Calculated properties

NbMo (Pm3̄m) / PBEsol (remark: without LO-TO splitting) / highest zone-center phonon frequency 259 cm⁻¹
NaBiF₂Br₂ (P4mm), biaxially strained by +1% in the (001) plane / SevenNet-l3i5 (machine-learned potential) (remark: without LO-TO splitting) / highest zone-center phonon frequency 258 cm⁻¹
RuCoAl₂ (P4/mmm) / r2SCAN (remark: without LO-TO splitting) / highest zone-center phonon frequency 393 cm⁻¹
Sr3Te2O9 (R-3c) / PET-MAD-S 1.6 (machine-learned potential) (remark: without LO-TO splitting) / highest zone-center phonon frequency 760 cm⁻¹
Ru₃Sb (Pm3̄m) / PBEsol (remark: without LO-TO splitting) / highest zone-center phonon frequency 213 cm⁻¹
GaBP₂ (R3m) / PBEsol+D3(BJ) (remark: without LO-TO splitting) / highest zone-center phonon frequency 735 cm⁻¹
wurtzite SiGe (P63mc), -1.5% uniaxial strain along [1-100] / PW91 (remark: without LO-TO splitting) / highest zone-center phonon frequency 405 cm⁻¹ [measured: Si0.5Ge0.5 (diamond-type random alloy, Fd-3m): highest zone-centre phonon = 490 cm⁻¹ (film, 300 K, Raman scattering)]
MnFePdNi₉ (Amm2) / PET-OMat-S (machine-learned potential) (remark: without LO-TO splitting) / highest zone-center phonon frequency 278 cm⁻¹
LiPd₄CuAl₂ (R3̄m) / PET-OMat-S (machine-learned potential) (remark: without LO-TO splitting) / highest zone-center phonon frequency 414 cm⁻¹
Hf₂Nb₃C₅ (R3̄m) / MACE-MPA-0 (machine-learned potential) (remark: without LO-TO splitting) / highest zone-center phonon frequency 659 cm⁻¹
Fe₂Co₃Ni₃ (Pmmm) / EAM (force field) (remark: without LO-TO splitting) / highest zone-center phonon frequency 311 cm⁻¹
beta-tin Si (I41/amd), +1.5% uniaxial strain along [110] / MACE-MPA-0 (machine-learned potential) (remark: without LO-TO splitting) / highest zone-center phonon frequency 248 cm⁻¹ [measured: unstrained Si (Fd-3m): highest zone-centre phonon = 521 cm⁻¹ (at room temperature, by Raman spectroscopy)]
Mg4TeSe3 (P-43m) / PBEsol (remark: without LO-TO splitting) / highest zone-center phonon frequency 312 cm⁻¹
Pd2AgAu (Fm-3m) / EAM (force field) (remark: without LO-TO splitting) / highest zone-center phonon frequency 165 cm⁻¹
delta-TaN (Fm3̄m) / PBE (remark: without LO-TO splitting) / highest zone-center phonon frequency 391 cm⁻¹
ordered Ge₀.₃₇₅Si₀.₆₂₅ (Cmm2), -1.6% [010] uniaxial strain / r2SCAN (remark: without LO-TO splitting) / highest zone-center phonon frequency 492 cm⁻¹
ordered PbS₀.₇₅Se₀.₂₅ (Cmmm), biaxially strained by -1.5% in the (001) plane / PET-OMat-S (machine-learned potential) (remark: without LO-TO splitting) / highest zone-center phonon frequency 211 cm⁻¹
NaCuSe (P4/nmm), +1% [110] uniaxial strain / LDA (remark: without LO-TO splitting) / highest zone-center phonon frequency 207 cm⁻¹
GaAl5P3As3 (P3m1) / GFN1-xTB (tight binding) (remark: without LO-TO splitting) / highest zone-center phonon frequency 430 cm⁻¹
HfZrTi₂Se₈ (C222) / SevenNet-l3i5+D3(BJ) (machine-learned potential) (remark: doubtful: it relaxed to a cell whose proportions differ from the given one's by over 8%; without LO-TO splitting) / highest zone-center phonon frequency 265 cm⁻¹
TiTaO₄ (Cmc2₁) / SevenNet-0 (machine-learned potential) (remark: without LO-TO splitting) / highest zone-center phonon frequency 840 cm⁻¹
2H delafossite CuGaO₂ / PET-MAD-S 1.6 (machine-learned potential) (remark: without LO-TO splitting) / highest zone-center phonon frequency 757 cm⁻¹ [measured: CuGaO2 (rhombohedral delafossite, R-3m): highest zone-centre phonon = 729 cm⁻¹ (Raman spectroscopy)]
Cu₃Zn₂ (R3̄m) / PBEsol (remark: without LO-TO splitting) / highest zone-center phonon frequency 267 cm⁻¹
ZnSiN₂ (P3m1) / LDA (remark: without LO-TO splitting) / highest zone-center phonon frequency 1026 cm⁻¹